Simulation summary

Task: estimate the DFT (PBEsol) result for MoGeSi (space group I4mm) (-2% biaxial strain parallel to (001)).
Answer: theoretical band gap 0.00 eV

Task: estimate the HSE06@PBE result for calcite-type gallium borate.
Answer: theoretical band gap 5.58 eV

Q: What does WC give for HgMg$_{2}$Li (space group Fm-3m)?
A: The theoretical band gap is 0.00 eV.

Task: estimate the DFT (LDA) result for SnPb$_{2}$Se$_{3}$ (space group Cmmm).
Answer: theoretical band gap 0.00 eV
In experiments on SnPb2Se3 (alloy, Fm-3m), the band gap is 0.1 eV (film, doped, 2 K, infrared Landau-level magneto-spectroscopy).

Q: What does r2SCAN+D3(BJ) give for a 2D sheet of SnSiSSe$_{3}$?
A: The theoretical band gap is 0.30 eV.

Q: What does PBE0@PBE give for SnZr$_{2}$SrBa$_{2}$O$_{9}$ (space group P3m1) (-2% biaxial strain parallel to (0001))?
A: The theoretical band gap is 6.42 eV.

Q: What does DFT (PBE) give for WZrO$_{5}$ (space group I4mm) (at a pressure of 6 GPa)?
A: The theoretical band gap is 1.54 eV.

Q: What does hybrid DFT (HSE06) give for CsRbTeI6 (space group F-43m) (+3% uniaxial strain along [001])?
A: The theoretical band gap is 1.75 eV.

Task: estimate the hybrid DFT (HSE06) result for Hf2GeTiO8 (space group Pmm2) (on the lattice of Hf2ZrTiO8).
Answer: theoretical band gap 2.40 eV

Task: estimate the PBEsol+D3(BJ) result for SrCu2B2O6 (space group I4/mcm) (remark: not the ground state).
Answer: theoretical band gap 0.00 eV

Task: estimate the DFT (PBEsol) result for cobalt monosilicide (space group Fm-3m).
Answer: theoretical band gap 0.00 eV

Q: What does PBE0@PBE give for AlB$_{3}$N$_{4}$ (space group Pm) (shear strain of +3.6% between the [100] and [010] directions)?
A: The theoretical band gap is 4.92 eV.

Q: What does DFT (LDA) give for GaInSe$_{2}$ (space group I4/mcm) (+0.8% strain applied along the [100] axis)?
A: The theoretical band gap is 0.00 eV.

Task: estimate the GW (G0W0 from PBE) result for MgHF (space group F-43m).
Answer: theoretical band gap 7.07 eV

Q: What does DFT (PBEsol) give for Ga$_{3}$P$_{2}$N (space group Cc) (-2.4% strain applied along the [010] axis)?
A: The theoretical band gap is 0.98 eV.

Task: estimate the DFT (r2SCAN) result for a 2D sheet of stannous oxide (uniaxially strained by +4.8% along a shortest lattice vector, transverse dimensions unchanged).
Answer: theoretical band gap 3.16 eV

Task: estimate the rev-vdW-DF2 result for beta-zirconium nitride iodide (-1% biaxial strain parallel to (0001)).
Answer: theoretical band gap 0.61 eV

Q: What does DFT (LDA) give for Nb4N5 (space group I4/m) (-3% biaxial strain in the (100) plane)?
A: The theoretical band gap is 0.00 eV.

Q: What does HSE06@PBE give for wurtzite aluminum antimonide (space group P6$_{3}$mc)?
A: The theoretical band gap is 1.51 eV.
In experiments on AlSb (cubic, F-43m), the band gap is 1.62 eV (298 K).

Q: What does B3LYP give for WZ gallium(III) arsenide (+1.2% strain applied along the [0001] axis)?
A: The theoretical band gap is 1.53 eV.
When unstrained GaAs (cubic, F-43m) is measured, the band gap is 1.4 eV (298 K).

Task: estimate the LAK result for VMoS$_{4}$ (space group P-3m1) (+1% strain applied along the [1-100] axis).
Answer: theoretical band gap 0.00 eV

Task: estimate the HSE06@PBE result for wurtzite cadmium(II) sulfide.
Answer: theoretical band gap 2.12 eV
In experiments on it, the band gap is 2.42 eV.

Task: estimate the PW91 result for PdPtFe$_{2}$ (space group Pmm2) (with the lattice vectors of Fe$_{2}$PtNi).
Answer: theoretical band gap 0.00 eV

Q: What does DFT (PBE) give for MnS (space group R-3m) (-0.8% uniaxial strain along [0001])?
A: The theoretical band gap is 0.71 eV.